First-principles data

Q: What does PET-OMat-S (machine-learned potential) give for Ni3Au3Sn2 (No. 38) (remark: doubtful: it relaxed to a cell whose proportions differ from the given one's by over 8%; without LO-TO splitting)?
A: The highest-frequency Γ mode without LO–TO splitting is 261 cm⁻¹.

Task: estimate the PBE+D3 result for Sb2Te3 (R-3m) (at 1 GPa) (remark: without LO-TO splitting).
Answer: highest-frequency Γ mode without LO–TO splitting 163 cm⁻¹
In the lab, Sb2Te3 (rhombohedral, R-3m) at ambient pressure shows a highest zone-centre phonon of 165 cm⁻¹ (Raman spectroscopy).